| Compound | Space group | Case | Functional | Remark | ω_max(Γ) [cm-1] | observed |
|---|---|---|---|---|---|---|
| Hg2ZnS2Se | P3m1 | -3% uniaxial strain along [1-100], other dimensions held | PBE | without LO-TO splitting | 283 | - |
| HfVO4 | P-4m2, no. 115 | - | CHGNet 0.3.0 (machine-learned potential) | without LO-TO splitting | 637 | - |
| TaNbP2 | P-6m2, no. 187 | - | PBE | without LO-TO splitting | 386 | - |
| B20 iron monosilicide | - | at 16 GPa | PBE | without LO-TO splitting | 511 | FeSi (cubic B20, P213) at ambient pressure: highest zone-centre phonon 436 cm⁻¹ (Raman scattering) |
| Ag2InScO4 | P-3m1, no. 164 | - | MACE-MPA-0 (machine-learned potential) | without LO-TO splitting | 588 | - |
| antifluorite potassium sulphide | - | - | WC | without LO-TO splitting | 164 | - |
| B2 RuAl | Pm-3m | - | PBEsol | without LO-TO splitting | 322 | - |
| Ba3ZrNb2O9 | P4/mmm, no. 123 | - | SevenNet-l3i5 (machine-learned potential) | without LO-TO splitting | 519 | - |
| MgGeI4 | - | sheet | PBEsol | without LO-TO splitting | 248 | - |
| MoRu | P-6m2 | at 7.5 GPa | r2SCAN | without LO-TO splitting | 163 | - |
| InBPSb | R3m, no. 160 | at 1.5 GPa | PBEsol | without LO-TO splitting | 692 | - |
| RhTe2 | Pnnm | - | PBEsol | without LO-TO splitting | 201 | - |